* BaSiN2 (I-42d, tetragonal): LAK theoretical energy gap 2.64 eV; vs observed: BaSiN2 (Cmce): band gap = 4.1 eV (powder, diffuse reflectance)
* cubic Laves phase CaNi2: HSEsol theoretical energy gap 0.00 eV; vs observed: band gap = 0 eV (a metal, no gap)